CaMn2O4 (Pbcm): calculated and measured properties

### Volume
| source | value | notes |
|---|---|---|
| LDA | 10.12 Å³/atom | calculated |
| PBE0 | 10.93 Å³/atom | calculated |
| revTPSS | 10.84 Å³/atom | calculated |
| r²SCAN0 | 10.73 Å³/atom | calculated |
| SCAN | 10.78 Å³/atom | calculated |
| B3LYP | 11.3 Å³/atom | calculated |
| r²SCAN | 10.85 Å³/atom | calculated |
| MS2 | 10.85 Å³/atom | calculated |
| BEEF-vdW | 11.5 Å³/atom | calculated |
| GGA-PBEsol | 10.62 Å³/atom | calculated |
| HSE | 10.93 Å³/atom | calculated |
| r²SCAN+rVV10 | 10.71 Å³/atom | calculated |
| r²SCAN+U | 10.94 Å³/atom | calculated |
| RPBE | 11.97 Å³/atom | calculated |
| experiment | 10.89 Å³/atom | 293 K, diffraction |
| experiment | 10.84 Å³/atom | 280 K, diffraction |
| experiment | 10.64 Å³/atom | 2 K, diffraction |

### Néel temperature
| source | value | notes |
|---|---|---|
| r²SCAN+U fit to orders, Monte Carlo | 148 K | calculated |
| experiment | 225 K | orthorhombic |
| experiment | 220 K | marokite |

### Density
| source | value | notes |
|---|---|---|
| r²SCAN+U+rVV10 | 4.7 g/cm³ | calculated |
| r²SCAN | 4.68 g/cm³ | calculated |
| HSE | 4.64 g/cm³ | calculated |
| r²SCAN+U | 4.64 g/cm³ | calculated |
| experiment | 4.64 g/cm³ | marokite, measured specific gravity |